Calculated properties

Compound & Symmetry & Case & lab value & Method & Remark & Result \\
\hline
Al$_{3}$P$_{2}$As(1 0 0) slab & I-4m2 & film thickness 5.9 Å & - & PBE & - & computed smallest direct gap 0.550 eV \\
CoAuSi$_{2}$(1 0 0) slab & Pmn2$_{1}$ & film thickness 7.0 Å & - & PBE & - & work function 4.76 eV \\
Ca$_{2}$ZnP$_{2}$ & I4/mmm & Na$_{Ca}$, 1/10 substitution & - & PBEsol & - & lattice constant a 4.105 Å; lattice constant c 14.87 Å; mean distance from the doped site to its 5 nearest neighbours 2.968 Å; change in volume per atom -0.215 % \\
TiGeO4 & Imm2 & (100) surface, 3.7 Å film & - & rigid-ion Morse (force field) & - & surface energy 0.72 J/m2 \\
TiWTe3S & - & sheet & - & WC & - & density of states within about 0.4 eV of the Fermi level 0.563 states/eV per atom \\
BN & P-6m2 & two-dimensional (2D) nanosheet, 2-layer & BN (hexagonal (h-BN), P63/mmc): smallest direct gap = 6.45 eV (film, doped, 300 K, photocurrent excitation spectroscopy) & PBEsol & - & computed smallest direct gap 4.452 eV \\
wurtzite CuCl(11-20) slab & P6$_{3}$mc & film thickness 9.3 Å & bulk CuCl (F-43m): band gap = 3.35 eV (bulk) & HSE06 & - & computed band gap 2.96 eV \\
Ba$_{3}$CaTi$_{4}$O$_{12}$ & Im-3m & - & - & PBEsol+U & doubtful & hole mass (harmonic mean over directions) 1.115 m_e \\
calcite-type CrBO$_{3}$ & - & N$_{O}$, 1/24 substitution & - & r2SCAN & - & net spin moment of the cell 23 μB; largest spin moment on one atom 2.900 μB \\
TiCo$_{4}$Al & F-43m & In$_{Al}$, 1/4 substitution & - & PBEsol & - & substitution energy 1.01 eV \\
HgIn2Se4 & I-4 & Al substituting for Hg, 1 in 5 & - & PBEsol & - & lattice constant a 5.818 Å; lattice constant c 11.63 Å; mean distance from the doped site to its 4 nearest neighbours 2.426 Å; change in volume per atom -0.062 % \\
Li$_{3}$Al$_{2}$GaO$_{6}$(0 1 0) slab & C2/m & film thickness 4.3 Å & - & r²SCAN+D4 & - & computed band gap 3.07 eV \\
rock-salt SnTe(0 0 1) slab & Fm-3m & film thickness 6.3 Å & SnTe (cubic, Fm-3m): electron affinity = 4.5 eV (298 K) & PBEsol & - & electron affinity 3.39 eV \\
SrH2 & Fm-3m & (111) surface, 16.9 Å film & - & r²SCAN+D4 & - & ionization potential 4.21 eV \\
HfPtSSe$_{3}$ & P3m1 & I$_{Se}$ (site 1 of 3), 1/12 substitution & - & PBE+D3(BJ) & - & lattice constant a 3.696 Å; lattice constant c 11.30 Å; mean distance from the doped site to its 3 nearest neighbours 2.699 Å; change in volume per atom 1.329 % \\
NiAl$_{3}$(0 1 0) slab & C2/m & film thickness 5.6 Å & - & PBEsol & - & density of states within about 0.2 eV of the Fermi level 0.586 states/eV per atom \\
Sn$_{2}$S$_{2}$SeTe & P3m1 & ε$_{biaxial}$ = +1%, strain plane (0001) in the ordered-cell basis & - & LDA & - & density of states within about 0.4 eV of the Fermi level 0.261 states/eV per atom \\
LaYAl$_{2}$O$_{6}$ & R32 & Y$_{La}^{0}$, 40 atoms per supercell, pure elements as reference & - & revTPSS & doubtful: it includes the strain energy of another functional's geometry & formation energy -0.09 eV \\
W2MoSi6 & C222 & - & - & PET-MAD-S 1.6 (machine-learned potential) & - & lowest optical phonon at the zone centre (negative if imaginary) 150.7 cm⁻¹ \\
beta-ZrNCl & - & two-dimensional (2D) nanosheet, 2-layer & - & PBE+D2 & - & ionization potential 6.60 eV \\
Sr4Zr2SnPbO12 & P4/m & - & - & PBE & - & formation energy -2.62 eV/atom \\
AlBP$_{2}$ & P3m1 & - & - & PBEsol & - & volume 15.8 Å³/atom \\
InGaAs2 & P3m1 & (11-20) surface, 8.4 Å film & - & r2SCAN & doubtful: it includes the strain energy of another functional's geometry & surface energy 0.49 J/m2 \\
L12 AuAg3 & Pm-3m & - & - & PBE & - & lattice constant a 4.145 Å; density 12.13 g/cm³; mean distance to the nearest neighbour 2.931 Å; shortest distance between two atoms 2.931 Å \\